Crystal & Space group & experimental value & Functional & Result \\
\hline
Ge2 La2 Pd3 & C2/m & - & r2SCAN & absorption of a small sphere in water (400 to 700 nm) 15 μm²/μm³; absorption of a small sphere in water (700 to 1350 nm) 5.1 μm²/μm³ \\
Hg1 I4 Na4 & I4/m & - & r2SCAN+rVV10 & mean Bader charge (Na) 0.86 e; mean Bader charge (Hg) -0.06 e; mean Bader charge (I) -0.85 e \\
Mg3FePt4 & P4/mmm & - & r2SCAN & plasma frequency 5.20 eV; rms Fermi velocity 7.38 ×10⁵ m/s; resistivity times mean free path 15.1 ×10⁻¹⁶ Ω m²; lowest plasma frequency 3.90 eV; highest plasma frequency 5.74 eV; resistivity times mean free path along best axis 12.9 ×10⁻¹⁶ Ω m² \\
Al2 O9 Pb2 Si2 & Pbcn & volume 11.97 Å³/atom (diffraction) & r2SCAN & volume 12 Å³/atom \\
CsNaZn2P2 & P-3m1 & - & r2SCAN & energy above hull 0.0 meV/atom; cohesive energy 2.46 eV/atom; density 4.03 g/cm³ \\
Ga2 Rh2 Zn1 & P4/mbm & - & r2SCAN & electrons per atom (filled shells, Rh 4d) 8.5; band centre from the Fermi level (filled shells, Rh 4d) -2.80 eV; electrons per atom (filled shells, Zn 3d) 10; band centre from the Fermi level (filled shells, Zn 3d) -7.47 eV; electrons per atom (filled shells, Ga 4s) 1.1; band centre from the Fermi level (filled shells, Ga 4s) -7.38 eV \\
Ru1 Sn2 & I4/mcm & - & r2SCAN & wavelength (dip in reflectance) 570 nm; reflectance (dip in reflectance) 37 % \\
HfZrCu2Ga2 & P-6m2 & - & r2SCAN & field gradient Vzz (Ga) 8.67 ×10²¹ V/m²; field gradient's asymmetry (Ga) 0.00; quadrupole coupling size (Ga) 35.8 MHz; highest NQR line (Ga) 17.9 MHz \\